Simulation summary

| Crystal | Symmetry | System | experiment | Functional | Remark | Result |
|---|---|---|---|---|---|---|
| Mn3Sn2 | R-3m | - | - | PBEsol | not the ground state | vt (polycrystal) 2.406 km/s; elastic Debye temperature θD 322.4 K |
| HgZnSeTe(100) surface | Pmn21 | slab thickness = 8.5 Å | - | Stillinger-Weber (force field) | - | surface energy per unit area 0.59 J m-2 |
| Ag2Zn7 | P-31m | Cd substituting for Ag, 1 in 6 | - | PBEsol | - | density of states within about 0.4 eV of the Fermi energy 0.314 states/eV per atom |
| SiWO5 | C2/c | Bi substituting for Si, 1 in 4 | - | PBEsol | - | net spin magnetic moment per cell 1 μ_B; largest on-site spin moment 0.183 μ_B |
| VMo2NbS8 | Cm | neutral vanadium on the Mo site (site 1 of 2), 24-atom simulation cell, with respect to the elemental phases | - | HSE06+D3(BJ) | doubtful: it includes the strain energy of another functional's geometry | formation energy E_f -0.75 eV |
| HfPd4In3 | I4/mmm | (100) surface, 6.9 Å film | - | SevenNet-0 (machine-learned potential) | - | surface energy per unit area 0.85 J m-2 |
| Au5Ag4In2 | Pbam | Au_In (q = 0) defect, 44 atoms/cell | - | PBEsol | - | density of states within about 0.4 eV of the Fermi energy 0.284 states/eV per atom |
| CaY2Te3 | - | slab model of the (010) surface, thickness ≈ 9 Å, Pb substituted for the outermost Ca | - | PBEsol | - | density of states within about 0.2 eV of the Fermi energy 0.701 states/eV per atom |
| zinc-blende InAs | F-43m | C substituting for As, 1 in 16 | undoped InAs (F-43m): band gap = 0.36 eV | HSE06 | - | computed largest energy gap near the Fermi level 0.377 eV; computed HOMO-LUMO energy gap ΔEHL 0.000 eV |
| ZrNb3Al2C2(11-20) surface | P3m1 | slab thickness = 4.7 Å | - | r2SCAN | - | density of states within about 0.2 eV of the Fermi energy 0.647 states/eV per atom |
| Ti2TaB6 | P-31m | H_i (q = 0) defect, 27-atom simulation cell, with respect to the elemental phases | - | LDA | doubtful: it includes the strain energy of another functional's geometry | formation energy E_f 1.50 eV |
| K2OsBr6(001) surface | C2/m | slab thickness = 11.9 Å | - | HSE06 | - | IP 6.01 eV |